Computed values

HSE06 hybrid DFT predicts that orthorhombic AlIn₂P₃ [Cmcm, orthorhombic] has a calculated band gap of 0.00 eV. Experimentally, unstrained HgO (montroydite, Pnma) has a band gap of 1.9 eV. HSE06+D3 predicts that HgO [P3221] (+2% uniaxial strain along [11-20]) (remark: doubtful: two programs disagree under rev-vdW-DF2) has a calculated band gap of 2.71 eV. mTASK gives triclinic AgScSe₄Sn₂ [P1, triclinic] a calculated band gap of 1.11 eV. HISS+SOC predicts that rhombohedral ordered Ta₀.₅Nb₀.₅Te₂ [R3m, rhombohedral] has a calculated band gap of 0.00 eV. Measurements on Co2FeGa (Fm-3m) at ambient pressure find a band gap of 0 eV (metallic, no gap). PBEsol+DMFT predicts that cubic Co₂FeGa [Fm3̄m, cubic] (at 1.5 GPa) has a calculated band gap of 0.00 eV. DFT (PBEsol) predicts that Cr2MoVN4 [P-6m2] (-0.75% biaxial strain in the (0001) plane) has a calculated band gap of 0.00 eV. M05 gives rhombohedral Ba₂PdSe [R3̄m, rhombohedral] a calculated band gap of 1.69 eV. DFT (PBEsol) gives trigonal ordered Na₀.₅Li₀.₅VS₂ [P3̄m1, trigonal] a calculated band gap of 0.51 eV. mBEEF gives tetragonal ordered In₀.₇₅Al₀.₂₅As₀.₅Sb₀.₅ [P4̄m2, tetragonal] (in the In₃AlP₂Sb₂ lattice) a calculated band gap of 0.44 eV. HSE03+SOC gives orthorhombic Al₄Au₂Ca₂PdPt [Amm2, orthorhombic] a calculated band gap of 0.00 eV. HSE06 hybrid DFT predicts that KAgO2 [Pmmm] has a calculated band gap of 2.34 eV. HSE06 hybrid DFT gives Mn4FeRu3Ni4Al4 [P-43m] a calculated band gap of 0.00 eV. GW (G0W0 from r²SCAN) predicts that monoclinic C₈H₂₀AsLiO₄ [C2/c, monoclinic] (at 12 GPa) has a calculated band gap of 1.54 eV. DFT (PBEsol) gives tetragonal Au₂BiIn₄ [I4mm, tetragonal] a calculated band gap of 0.00 eV. r2SCAN meta-GGA predicts that BaAl2TiO6 [R-3] has a calculated band gap of 3.78 eV. HSE06 hybrid DFT gives Mg3Zn3S2Se4 [Cm] a calculated band gap of 3.05 eV.